Simulation summary

## MgSiAs₂ [Pna2₁, No. 33], (010) face, slab thickness = 12.6 Å
PBEsol results
CBM depth below vacuum: 4.0 eV

## CuTaO₃ [R-3c, No. 167], (11-20) face, slab thickness = 7.8 Å
PBEsol results
CBM depth below vacuum: 4.4 eV

## 2H-MoTe₂, ultrathin sheet, 4 ML
HSE06@PBE results
CBM depth below vacuum: 3.6 eV
lab value: MoTe2 (P63/mmc): electron affinity = 4.14 eV (film, 5.6 nm, UPS valence edge combined with the Tauc gap)

## Cd₄ZnTe₅ [Imm2, No. 44], (100) face, slab thickness = 6.9 Å
PBEsol results
CBM depth below vacuum: 3.6 eV

## WMoTe₄ [Cm, No. 8], ultrathin sheet, 4 ML
rVV10 results
remark: doubtful
CBM depth below vacuum: 4.1 eV

## CdI2-type HfS₂, ultrathin sheet, 2 ML
PBE+D3(BJ) results
CBM depth below vacuum: 5.2 eV

## rutile TiO₂ [P4₂/mnm, No. 136], (001) face, slab thickness = 7.4 Å
HSE06 results
CBM depth below vacuum: 3.5 eV
lab value: TiO2 (rutile, P42/mnm): electron affinity = 4 eV (single crystal, vacuum-reduced n-type, derived using Au work function 4.9 eV, Au Schottky barrier height)

## TiGe₂O₆ [C2, No. 5], (001) face, slab thickness = 17.6 Å
MS2 results
CBM depth below vacuum: 4.0 eV